Simulation summary

Crystal  Symmetry  Case  Theory  Remark  Result  measured
Li4TaBiNb2O12  C2  -  HSE06  -  calculated energy band gap 2.81 eV  -
Ta2NbC3  Immm  (001) face, 9.4 Å film  PBE  doubtful: it includes the strain energy of another functional's geometry  E_surf 3.28 J m⁻²  -
Ta2NbGe4Si2  C222  (001) face, 20.0 Å film  r2SCAN  -  density of states within about 0.2 eV of the Fermi energy 0.546 states/eV per atom  -
Ni2Cu2Al3  C2/m  (001) surface, 5.9 Å film  PBE  -  average nearest-neighbor distance ⟨dNN⟩ 2.393 angstrom; slab thickness between the outermost nuclei 4.406 angstrom; minimum nearest-neighbour distance 2.297 angstrom  -
Pd  -  slab model of the (111) surface, about 13 Å thick, with Pt for the outermost Pd  PBEsol  -  work function Φ 5.85 eV  -
W2S3Se  Cm  sheet, 1 layer  r2SCAN  doubtful  CBM depth below vacuum 3.55 eV  -
ordered ScGe2In0.5Ga0.5Te5  P3m1  -  PET-OMat-S (machine-learned potential)  doubtful: it includes the strain energy of another functional's geometry  enthalpy of mixing ΔH_mix from the P3m1 end members ScGe2InTe5 and ScGe2GaTe5 1.396 meV/atom  -
Si2CGe  Pmm2  substitutional Sb on the Si site (next to 2 Ge and 2 Si), 1 in 16  PBE+rVV10L  -  density of states within about 0.4 eV of the Fermi energy 0.153 states/eV per atom  -
ordered In0.5Ga0.5Te  P4/mmm  neutral Ga on the Te site (next to 4 Ga and 2 In), 32-atom cell, from the pure elements  r2SCAN  -  energy of formation 1.07 eV  -
KPb2  Fd-3m  neutral Pb vacancy, 24-atom cell  PBEsol  -  density of states within about 0.4 eV of the Fermi energy 0.413 states/eV per atom  -
ordered Ga0.75Al0.25N  Pmc21  substitutional Sn on the Al site, 1 in 4  PBE  -  calculated maximum gap around the Fermi energy 1.655 eV; calculated HOMO-LUMO gap 0.000 eV  Ga0.75Al0.25N (alloy): optical gap 4.2 eV (film, nanostructure, 10 K, approximate absorption edge, waveguide layer in GaN quantum dot heterostructure, photoluminescence excitation)
MoReSe4  C2/m  nanosheet, 1 layer  PBE+D3(BJ)  -  average nearest-neighbor distance ⟨dNN⟩ 2.518 angstrom; geometric thickness (center to center of the outermost atoms) 3.621 angstrom; unit-cell parameter a 3.204 angstrom; unit-cell edge length b 5.713 angstrom  -
B20 CoSi  P213  neutral Si vacancy, 32-atom cell  PBE  doubtful: the moment doesn't fit the electron count, so bands are partly filled on this k-mesh  cell spin magnetic moment 3.573 μ_B; maximum site-projected spin moment 0.356 μ_B  -
CdSbS2Br  C2/m  substitutional Se on the Br site, 25% Se  rVV10  -  cell spin magnetic moment 0.999 μ_B; maximum site-projected spin moment 0.433 μ_B  -
ordered PbZr0.5Ti0.5O3  P4mm  neutral O-site vacancy (next to 1 Zr), 30-atom cell, from the pure elements  MACE-MPA-0 (machine-learned potential)  -  energy of formation 4.94 eV  -
Cs2TaCl6  Fm-3m  Sb substituting for Ta, 1 in 4  r2SCAN  -  unit-cell parameter a 10.44 angstrom; average distance from the impurity site to the 6 nearest atoms 2.659 angstrom; ΔV_atom/V_atom 2.288 %  -
AgInS2  R-3m  (11-20) face, 3.8 Å film  PBE  -  CBM depth below vacuum 3.70 eV  -
CdNiSe2  R3m  (11-20) face, 6.1 Å film  PBEsol  doubtful: it includes the strain energy of another functional's geometry  E_surf 0.36 J m⁻²  -
InScGaAlO6  Cm  -  MACE-MPA-0 (machine-learned potential)  -  formation energy per atom -2.64 eV atom⁻¹  -
chalcopyrite CuGaSe2  I-42d  (110) face, 17.7 Å film  PBEsol  -  average nearest-neighbor distance ⟨dNN⟩ 2.373 angstrom; slab thickness between the outermost nuclei 16.48 angstrom; minimum nearest-neighbour distance 2.303 angstrom  -
ordered Ga0.5Al0.5P  R3m  (11-20) face, 7.8 Å film  RPBE  -  ionization energy 5.44 eV  -
WMo2Te6  P3m1  -  rev-vdW-DF2  -  unit-cell parameter a 3.540 angstrom; cell length c 21.19 angstrom  -
SnO  Pmn21  -  rev-vdW-DF2  -  me* 0.34 m_0  -
TiWAl6  P4/mmm  -  PBE  -  density of states within about 0.4 eV of the Fermi energy 0.355 states/eV per atom  -
beta-InSe  -  neutral O in an interstitial position, under -4.5% of biaxial strain in the (0001) plane, 32-atom cell  HSE06@PBE  -  calculated maximum gap around the Fermi energy 1.581 eV; calculated HOMO-LUMO gap 1.581 eV  InSe (P63/mmc): band gap 1.34 eV (as the energy of the lowest free exciton, at 17 K, by optical absorption, on a single crystal)
face-centered cubic Ni  -  -  WC  -  density of states within about 0.4 eV of the Fermi energy 1.479 states/eV per atom; DOS spin polarization near EF -62.44 %; maximum site-projected spin moment 0.639 μ_B  ordered moment 0.62 μB (for Ni, neutron scattering)
ordered Cd0.75Zn0.25Se  Cm  (010) face, 10.5 Å film  PBEsol+D3(BJ)  -  ionization energy 5.75 eV  -
Mg3S2Se  P-3m1  As substituting for Se, 1 in 4  LDA  -  unit-cell parameter a 3.668 angstrom; cell length c 9.178 angstrom; average distance from the impurity site to the 6 nearest atoms 2.669 angstrom; ΔV_atom/V_atom 0.136 %  -
ordered Mo2.5W0.5Re  P-4m2  -  PBEsol  -  density ρ 14.00 g/cm3; average nearest-neighbor distance ⟨dNN⟩ 2.557 angstrom; unit-cell parameter a 4.963 angstrom; cell length c 4.989 angstrom; avg. distance from W to its 14 NNs 2.887 angstrom; avg. distance from Mo to its 14 NNs 2.889 angstrom  -
Ti3SnS8  P-3m1  -  LDA  -  density of states within about 0.4 eV of the Fermi energy 0.225 states/eV per atom  -
α-cristobalite SiO2  P41212  -  HSE06@PBE  -  calculated energy band gap 7.26 eV  SiO2 (phase not stated): band gap 9.0 eV (300 K)
AgBiSCl2  Cmcm  (100) face, 6.0 Å film  PBE0@PBE  -  calculated energy band gap 3.69 eV  -